DFT results

According to r²SCAN+D3(BJ), monoclinic Nb₃SeS₈ [C2/m, no. 12] has an atomic volume of 19.9 Å^3/atom.

Experiment gives ZrVP (Pnma) a volume of 15.39 Å³/atom (diffraction). According to MACE-MPA-0 (machine-learned potential), ZrVP [P-62m] has an atomic volume of 15.3 Å^3/atom.

At the r²SCAN+D3(BJ) level, Ge2STeSe2 [Cm] (on the lattice of Si2STeSe2) (remark: without LO-TO splitting) shows a highest optical phonon frequency at Γ of 412 cm-1.

According to r²SCAN, orthorhombic Ca₃SSe₂ [Immm, no. 71] has a formation enthalpy of -2.36 eV/atom.